Crystal & Space group & System & observed & Method & Remark & Computed band-gap energy [eV] \\
\hline
orthorhombic AlB2N3 & Cmc2_1, no. 36 & strained +2.4% in shear between [010] and [001] & - & PBE+D3(BJ) & - & 4.13 \\
2H-tungsten diselenide & P6_3/mmc, no. 194 & pressurized to 1.5 GPa & WSe2 (2H, P63/mmc) at ambient pressure: band gap = 1.3 eV (time-resolved ARPES) & GW (G0W0@LDA) & doubtful & 0.64 \\
monoclinic ReMoS4 & Cm, no. 8 & -1.2% [010] uniaxial strain & - & PBE+D3(BJ) & - & 0.00 \\
In2AlGaSe6 & P1 & on the lattice of In2AlGaS6 & - & mBJ & - & 1.44 \\
tetragonal NbZrCN & P4/mmm, no. 123 & (001) in-plane biaxial strain of +0.5% & - & r2SCAN+rVV10 & - & 0.00 \\
BaHgPbSe3 & P-6 & - & - & HSE06+D3(BJ) & - & 1.52 \\
MoW2Se6 & - & nanosheet, keeping the W2MoS6 lattice & - & DFT (PBE) & - & 1.43 \\
trigonal In3Ag2Au3Pd4 & P-3m1, no. 164 & pressurized to 9 GPa & - & r2SCAN meta-GGA & - & 0.00 \\
AgGaOS & Pmm2 & - & - & DFT (PBEsol) & - & 0.00 \\
rhombohedral Cu4Pt & R-3m, no. 166 & - & - & rSCAN & - & 0.00 \\
Sc2GaAlO6 & P-6m2 & - & - & HSEsol & - & 4.92 \\
rhombohedral TiHfPb2O6 & R3m, no. 160 & - & - & r2SCANh & - & 3.85 \\
Hf3RuN4 & R-3m & - & - & rVV10 & - & 0.00 \\
CdI2-type platinum diselenide & - & pressurized to 2 GPa & PtSe2 (1T, P-3m1): band gap = 0.62 eV (film, bilayer, scanning tunneling spectroscopy) & DFT (PBEsol) & - & 0.00 \\
orthorhombic CdHg2Te3 & Imm2, no. 44 & - & - & LAK & - & 0.00 \\
orthorhombic Ti2ScKO6 & Amm2, no. 38 & - & - & DFT (PBE) & - & 2.50 \\
rhombohedral PbSiCTe & R3m, no. 160 & pressurized to 1 GPa & - & r2SCAN+rVV10 & - & 0.23 \\
monoclinic SnSSe & P2/m, no. 10 & +3% [001] uniaxial strain & SnSSe (alloy, P-3m1): band gap = 1.59 eV (nanostructure, diffuse reflectance) & PBE+D3 & - & 0.60 \\
fluorite-type scandium dihydride & Fm-3m, no. 225 & (001) in-plane biaxial strain of +3%, no out-of-plane cell relaxation & - & r2SCAN meta-GGA & - & 0.00 \\
paraelectric LiNbO3 & R-3c & +1% biaxial strain in the (0001) plane, other dimensions held & unstrained LiNbO3 (trigonal, R3c): band gap = 4.0 eV & HSE06@PBE & - & 4.38 \\
trigonal MgGe2PbO5 & P3m1, no. 156 & pressurized to 2 GPa & - & DFT-LDA & doubtful: the gap is so narrow that the bands may be crossed or inverted & 0.06 \\
Cd4SSe2Te & P3m1 & -2% biaxial strain in the (0001) plane & - & DFT-LDA & - & 0.00 \\
LaLuAl2O6 & P-3m1 & - & - & DFT (PBE) & - & 3.22 \\
monoclinic ZrCe3O8 & C2/m, no. 12 & pressurized to 20 GPa & - & DFT (PBEsol) & - & 2.24 \\
cubic STO & Pm-3m, no. 221 & +2.4% [111] uniaxial strain & unstrained SrTiO3 (perovskite, Pm-3m): band gap = 3.25 eV (ellipsometry) & DFT-LDA & - & 1.72 \\
tetragonal Zn4MgS5 & I-4, no. 82 & - & - & PBEsol+D3(BJ) & - & 2.25 \\
In2S3 & R-3c & +1.5% biaxial strain in the (11-20) plane & unstrained In2S3 (β, I41/amd): band gap = 2.0 eV & HSE06@PBE & - & 1.32 \\
monoclinic AlSc3N4 & C2/m, no. 12 & - & - & DFT (PBEsol) & - & 0.21 \\
tetragonal AlGaN2 & P-4m2, no. 115 & - & - & GW (G0W0@PBE) & - & 4.16 \\
monoclinic ZrSiN2O & Cc, no. 9 & - & - & HSEsol & - & 4.58 \\
orthorhombic Pb2SSe & Pmm2, no. 25 & - & PbS0.5Se0.5 (alloy, Fm-3m): band gap = 0.33 eV (300 K) & r2SCAN meta-GGA & - & 0.76 \\
rhombohedral ZrHfCN & R3m, no. 160 & (10-10) in-plane biaxial strain of -2.4% & - & DFT (PBE) & - & 0.00 \\